Calculated properties

## NdLiTe$_5$Se (P2$_1$/m, monoclinic)
vdW-DF3-opt2 results
volume: 29.1 Å³/atom

## CaRu2H6 (Pnma)
HSE results
volume: 8.1 Å³/atom

## Sb$_2$Se$_2$S (P6$_3$mc, hexagonal)
r2SCAN+rVV10 results
volume: 26.3 Å³/atom

## Y3GeSe2 (Immm)
r2SCAN+rVV10 results
volume: 24.4 Å³/atom

## barium monoferrite (Cmc2$_1$, orthorhombic)
r2SCAN+U results
volume: 15.6 Å³/atom
experiment: volume 15.40 Å³/atom (diffraction)

## CaLiN (P2$_1$/c, monoclinic)
r²SCAN results
volume: 14.0 Å³/atom

## Mn$_2$Ge$_3$O$_8$ (C2/m, monoclinic)
r2SCAN+U results
volume: 10.7 Å³/atom

## Ag4Cl (Cmcm)
rev-vdW-DF2 results
volume: 19.5 Å³/atom

## calcium pyroborate (P2$_1$/c, monoclinic)
r²SCAN results
volume: 12.2 Å³/atom
experiment: volume 11.98 Å³/atom (diffraction)

## PaTh$_3$C$_4$ (I4/mmm, tetragonal)
GGA-PBEsol results
volume: 17.9 Å³/atom

## Al$_3$Ga$_4$Mg (P4/mmm, tetragonal)
GGA-PBEsol results
volume: 17.1 Å³/atom

## CuCrTiS4 (P4122)
r2SCAN+rVV10 results
volume: 17.3 Å³/atom

## Sc$_3$O$_4$F (Cmcm, orthorhombic)
r²SCAN results
volume: 13.5 Å³/atom

## AlCrMoB$_2$ (Cmcm, orthorhombic)
r²SCAN results
volume: 10.4 Å³/atom

## La$_2$CaSe$_4$ (I-42d, tetragonal)
HSEsol results
volume: 25.5 Å³/atom

## Ca$_3$BSb (Pm-3m, cubic)
r²SCAN results
volume: 27.1 Å³/atom

## Ti$_8$Fe$_4$GdCa$_2$NaO$_{24}$ (Pm, monoclinic)
r2SCAN+U results
volume: 10.7 Å³/atom

## TcCuO$_4$ (Cmcm, orthorhombic)
r2SCAN+U results
volume: 13.4 Å³/atom

## Al$_2$Rh$_2$Ru$_2$TiZr (P-4m2, tetragonal)
HSE results
volume: 14.4 Å³/atom

## Cr$_7$Au$_3$O$_{12}$ (P6$_3$/mcm, hexagonal)
r2SCAN+U results
volume: 11.2 Å³/atom

## Hf$_2$B$_3$ (Cmcm, orthorhombic)
r2SCAN+rVV10 results
volume: 11.0 Å³/atom

## NaCa2AlSe4 (Pmn21)
r²SCAN results
volume: 25.5 Å³/atom

## W$_2$OsTe$_4$ (P-1, triclinic)
r2SCAN+rVV10 results
volume: 25.3 Å³/atom

## cupric oxide (Pnma, orthorhombic)
r2SCAN+U results
volume: 10.1 Å³/atom
experiment: CuO (C2/c): volume 10.13 Å³/atom (diffraction)